{"compound": "δ-NbN", "method": "DFT-r2SCAN", "B0 [GPa]": 324, "observed": "bulk modulus 319 GPa (on a polycrystal)"}
{"compound": "3C-SiC", "method": "MEAM (force field)", "B0 [GPa]": 230, "observed": "bulk modulus 227 GPa (3C, Raman)"}
{"compound": "osbornite (TiN)", "method": "DFT-PBEsol", "B0 [GPa]": 302, "observed": "bulk modulus 277 GPa"}
{"compound": "TiV2NbO8", "space_group": "Pmmm", "method": "SevenNet-l3i5 (machine-learned potential)", "B0 [GPa]": 224}
{"compound": "MgS", "space_group": "F-43m", "method": "DFT-PBE", "B0 [GPa]": 56, "observed": "MgS (Fm-3m): bulk modulus 78.9 GPa"}
{"compound": "NiSi", "space_group": "P6_3/mmc", "system": "optimized from the NiAs prototype", "method": "BLYP", "B0 [GPa]": 146, "observed": "NiSi (Pnma): bulk modulus 165 GPa (powder, 300 K, synchrotron X-ray diffraction in a diamond anvil cell)"}
{"compound": "TiTaCN", "space_group": "P4/mmm", "method": "PET-MAD-S 1.6 (machine-learned potential)", "B0 [GPa]": 262}
{"compound": "Ga2TeSe", "space_group": "R3m", "method": "DFT (LDA)", "B0 [GPa]": 33}